formula	symmetry	case	theory	result	lab value
MoKO3	Pm-3m, no. 221	u: 3.5, j: 0.36, wavelength: 1064	PBEsol+DMFT	free electrons' plasma energy by DMFT 4.40 eV; plasma edge by DMFT 1.79 eV; ε1 at 1064 nm by DMFT -9; ε2 at 1064 nm by DMFT 1.9	-
tetragonal perovskite NbKO3	-	kelvin: 425	dynamics in feram	Curie temperature in feram 412 K; polarisation at 425 K in feram 0.0 μC/cm²	-
KPdF3	R-3c	-	r²SCAN	volume 15.3 Å³ per atom	-
ZnMg3O4	Pm-3m, no. 221	-	HSE06's form	share of exact exchange that meets Koopmans' condition 39 %; level of the hole's orbital when empty less that when filled, in HSE06 -0.92 eV	-
β-Sn	I41/amd	resistance: 4, gap: 0.67	scqubits	limiting temperature of the qubit 0.48 K; common logarithm of the relaxation time in μs that quasiparticles allow at 0.5 K 1.7	-
Eu2MgH6	P-3m1	low: 30, high: 60, field: 5	UppASD	mean entropy change from 30 to 60 K in 5 T 12.1 J/(kg K); largest entropy change in 5 T 21.0 J/(kg K); Curie temperature by Monte Carlo 61 K	Curie temperature = 31.6 K
zinc-blende InSb	F-43m	-	r²SCAN+rVV10	magnetic moment 0.00 μB per atom	-
Ga4As3P	P-43m	-	r²SCAN	volume 22.1 Å³ per atom	-
zinc-blende ZnSe	F-43m, no. 216	nitrogen-for-selenium substitution (N_Se)	HSE06, relaxed	defect's donor level in the relaxed hybrid, below the conduction-band bottom 2.41 eV; defect's acceptor level in the relaxed hybrid, above the valence-band top 0.10 eV; defect's deepest level in the relaxed hybrid, from the nearer band edge 0.10 eV	-
Zn3BeTe4	P-43m	-	r²SCAN	calculated band gap 2.28 eV	-
ZnMgO2	P3m1, no. 156	-	r²SCAN	electronic permittivity by r2SCAN 3.43	-
AlN	F-43m, no. 216	oxygen-for-nitrogen substitution (O_N)	r²SCAN, between its own band edges	defect's donor level by r2SCAN alone, below the conduction-band bottom 0.08 eV; defect's acceptor level by r2SCAN alone, above the valence-band top 3.93 eV; defect's deepest level by r2SCAN alone, from the nearer band edge 0.08 eV	-
rutile GeO2	P42/mnm	-	r²SCAN	formation energy -1.82 eV per atom	formation enthalpy = -580.2 kJ/mol (crII, 298.15 K)
GaIn3P4	P-43m, no. 215	thickness: 1500, lifetime: 10	DEVSIM	efficiency of the tandem cell 8.7 %; short-circuit current of the top cell 35.9 mA/cm²; short-circuit current of the silicon cell 6.5 mA/cm²; open-circuit voltage of the top cell 0.77 V	-
POCl2F	Cmc21	-	r²SCAN+rVV10	volume 21.8 Å³ per atom	-
AlGaN2	P3m1, no. 156	density: 18, kelvin: 300, masses: electron 0.25 hole 2.75	the equilibrium of donors and electrons	Fermi level at 300 K, below the conduction-band bottom 0.08 eV	-